As measured, LuVO4 (I41/amd) has an optical gap of 3.76 eV (at an unstated temperature, by optical absorption, on a single crystal). At the HSEsol level, zircon-type LuVO4 in I41/amd (+1.5% uniaxial strain along [001]) shows a computed Eg of 4.29 eV.
According to optB88-vdW, B2NP in R3m ((0001) biaxial strain, ε = +1.5%) has a minimum optical phonon frequency ω_min at the Γ point (imaginary modes negative) of 305.7 cm-1.
Experimentally, unstrained VC0.5 (alloy, orthorhombic, Pbcn) has a band gap of 0 eV (a metal, no gap). According to DFT (PBE), CV2 in P-3m1 (+0.75% biaxial strain in the (0001) plane) has a computed Eg of 0.00 eV.
According to rSCAN, K2TaNbO6 in P4/mmm has a computed minimum vertical band gap of 2.368 eV.
According to PBE+D4, wurtzite H4NF has a computed Eg of 5.94 eV.
At the DFT (PBEsol) level, Ba2ZrPbO6 in Fm-3m ((111) biaxial strain, ε = +0.75%) shows a computed Eg of 2.23 eV.
According to DFT (PBEsol), Sc4InAlN6 in Cm has a formation energy from the elements of -1.52 eV per atom.
At the DFT (PBE) level, ScIn2GaO6 in R-3 (R-3 ordering, 0% unlike pairs) shows a volume per atom of 12.1 Å³/atom.
According to DFT-LDA, Ga3Te2S in P-3m1 (P-3m1 ordering, 33% unlike pairs) has an average DOS within approximately ±0.4 eV of the Fermi level of 0.418 states/eV per atom.
At the DFT (PBE) level, X1-Lu2SiO5 ((001) biaxial strain, ε = -1.5%) shows a hole conductivity effective mass (directional harmonic mean) of 2.071 m0 and a mean biaxial stress (tension positive) of -4.853 GPa.
According to DFT (PBEsol), Ge3Si in P63mc has a formation energy from the elements of 0.02 eV per atom.
Experimentally, unstrained WO3 (P21/c) has a volume of 13.24 Å³/atom (diffraction). According to DFT (PBEsol), WO3 in Pm-3m (-2% uniaxial strain along [110]) has a volume per atom of 13.6 Å³/atom.
At the DFT (PBE) level, Ba2ZrTiO6 in P4/mmm shows a lattice constant a of 5.823 Å, a unit cell dimension c of 4.154 Å, a density ρ of 6.009 g/cc, a mean nearest-neighbour (NN) spacing of 2.203 Å and a shortest Ti nearest-neighbor distance of 1.995 Å.
At the DFT-LDA level, ordered PbS0.5Se0.5 in P4/nmm shows a minimum optical phonon frequency ω_min at the Γ point (imaginary modes negative) of 29.36 cm-1.
At the DFT (PBEsol) level, LiSrIn3P4 in P-43m shows a volume per atom of 25.8 Å³/atom.
According to DFT-LDA, Cd3Sn2MgO6 in P4mm has an average DOS within approximately ±0.4 eV of the Fermi level of 0.071 states/eV per atom.
At the rigid-ion Morse (force field) level, MgZn6O7 in R3m shows a VRH shear modulus G of 36.73 GPa, an E_VRH of 101.7 GPa, an elastic stiffness c11 of 219.0 GPa, an elastic stiffness c12 of 119.6 GPa, an elastic stiffness c13 of 101.8 GPa and an elastic stiffness c33 of 236.4 GPa.
According to DFT (PBE), In2Al4AsPSb4 in P3m1 has a lattice constant a of 4.352 Å, a unit cell dimension c of 21.47 Å, a density ρ of 4.388 g/cc, a mean nearest-neighbour (NN) spacing of 2.619 Å, a shortest As–X distance (X in the first shell) of 2.606 Å and a first-shell As bond distance (max.) of 2.676 Å.
At the MACE-MPA-0 (machine-learned potential) level, spinel ZnCr2O4 ((001) biaxial strain, ε = -2.4%) (remark: not the ground state) shows a minimum optical phonon frequency ω_min at the Γ point (imaginary modes negative) of 152.9 cm-1.
At the DFT (PBEsol) level, ZrCoH2 in Cmmm shows an average DOS within approximately ±0.2 eV of the Fermi level of 0.484 states/eV per atom.
At the DFT (PBEsol) level, MnFeSn4 in I422 shows an average DOS within approximately ±0.2 eV of the Fermi level of 0.623 states/eV per atom, a spin polarization ratio near the Fermi energy of -36.24 % and a max. atomic spin moment ms of 2.194 μ_B.
At the DFT (PBE) level, CuNdO2 in I41/amd shows a magnetization M of 0.73 μB per atom.
In the lab, CuBS2 (I-42d) shows an optical gap of 3.61 eV (at an unstated temperature, by diffuse reflectance, on a powder). At the DFT (PBEsol) level, chalcopyrite CuBS2 (biaxially strained by +1% in the (001) plane, cell otherwise fixed) shows a computed minimum vertical band gap of 1.596 eV.
When BiTaO4 (Pnna) is measured, the volume is 13.72 Å³/atom (diffraction). At the SevenNet-0 (machine-learned potential) level, BiTaO4 in I41/amd shows a volume per atom of 16.1 Å³/atom.
At the r2SCAN meta-GGA level, InB2N2P in P3m1 shows a minimum optical phonon frequency ω_min at the Γ point (imaginary modes negative) of 124.7 cm-1.
According to PET-OMat-S (machine-learned potential), Ti4MoCN4 in R3m has an incompressibility of 273 GPa.
In experiments on Cu3PS4 (Pmn21), the volume is 17.52 Å³/atom (diffraction). According to DFT (PBEsol), Cu3PS4 in Pc has a volume per atom of 17.5 Å³/atom.
At the DFT (PBEsol) level, CdHg2Te3 in C2 (+1.5% strain along the [100] axis, no transverse cell relaxation) shows a computed minimum vertical band gap of 0.578 eV.
Experiment gives unstrained CuCl (P63mc) a volume of 21.25 Å³/atom (diffraction). According to revPBE, wurtzite CuCl in P63mc (-1.6% [1-100] uniaxial strain) has a volume per atom of 21.6 Å³/atom.
At the PBE+D3(BJ) level, Pd3Bi2AlCl2 in I-4m2 shows a volume per atom of 21.8 Å³/atom.
According to DFT-LDA, InGa3P4 in P3m1 has a volume per atom of 21.0 Å³/atom.
At the vdW-DF2 level, Fe5Pt2Ni4Ag in Pmm2 shows a magnetization M of 1.39 μB per atom.